Computed values

Task: estimate the DFT (r2SCAN) result for calcium pyrosulfate [P-1] (remark: doubtful: it includes the strain energy of another functional's geometry).
Answer: enthalpy of formation -2.0 eV per atom

Task: estimate the BEEF-vdW result for Sn2TeSe6 [P-31m].
Answer: enthalpy of formation -0.2 eV per atom

Q: What does DFT (PBEsol) give for Fe2RuB3 [R32]?
A: The enthalpy of formation is -0.3 eV per atom.

Task: estimate the PET-MAD-S 1.6 (machine-learned potential) result for CaPdGaGe [R3m].
Answer: enthalpy of formation -0.6 eV per atom

Q: What does DFT (r2SCAN) give for CaMgTa4O10 [Amm2]?
A: The enthalpy of formation is -2.7 eV per atom.

Task: estimate the DFT (r2SCAN) result for potassium hypomanganate [I-42m].
Answer: enthalpy of formation -1.9 eV per atom

Task: estimate the rev-vdW-DF2 result for C12H12Cl4N2Ni [P-1] (remark: doubtful: it includes the strain energy of another functional's geometry).
Answer: enthalpy of formation -0.2 eV per atom

Q: What does SevenNet-l3i5 (machine-learned potential) give for Zn2In2N2SO [Pm]?
A: The enthalpy of formation is -0.4 eV per atom.

Task: estimate the r2SCAN+D3(BJ)-ATM result for C20H8Se2 [P21/c].
Answer: enthalpy of formation 0.0 eV per atom

Q: What does PBEsol+D3(BJ) give for U2Cu4As5 [I4/mmm]?
A: The enthalpy of formation is -0.3 eV per atom.

Q: What does DFT (r2SCAN) give for yttrium dicarbide [C2/m]?
A: The enthalpy of formation is -0.5 eV per atom.
Experiment gives YC2 (I4/mmm) a formation enthalpy of -98.01 kJ/mol (High-temperature mass spectrometry of De Maria et al.).

Q: What does r2SCAN+SOC give for Hf3Nb3Pt2 [Pmm2]?
A: The enthalpy of formation is -0.6 eV per atom.